[rVV10] ordered GaTe0.25Se0.75 [Pmn2_1, orthorhombic], Bi atom occupying a Te lattice site, 1 in 4: calculated occupied-unoccupied gap = 0.000 eV
[HSE06] ordered Pb3SnSe3.5Te0.5 [Pm, monoclinic], neutral Sn self-interstitial, 32-atom cell: calculated occupied-unoccupied gap = 0.148 eV
[PBEsol] SrPdBi2O6 [R3, rhombohedral], Cu atom occupying a Pd lattice site, 1 in 4: calculated occupied-unoccupied gap = 0.118 eV
[r2SCANh] KCeS2 [R-3m, rhombohedral]: calculated occupied-unoccupied gap = 1.790 eV, maximum local spin moment = 0.984 μ_B; vs experiment: ordered moment = 0.32 μB (delafossite, rhombohedral, for Ce, 0.072 K, neutron powder diffraction)
[PBEsol] In3Ga3PAs5 [Pm, monoclinic], neutral missing Ga atom (site 1 of 3), 24-atom cell: calculated occupied-unoccupied gap = 0.000 eV
[HSE06] SnGeTe2 [C2], neutral Te-on-Ge antisite (site 1 of 3), 36-atom cell: calculated occupied-unoccupied gap = 0.000 eV
[SCAN] In4Al2As5Sb [P3m1, trigonal]: calculated occupied-unoccupied gap = 0.000 eV
[HSE06] zinc metagermanate ilmenite, Ir atom occupying a Zn lattice site, 1 in 8: calculated occupied-unoccupied gap = 0.000 eV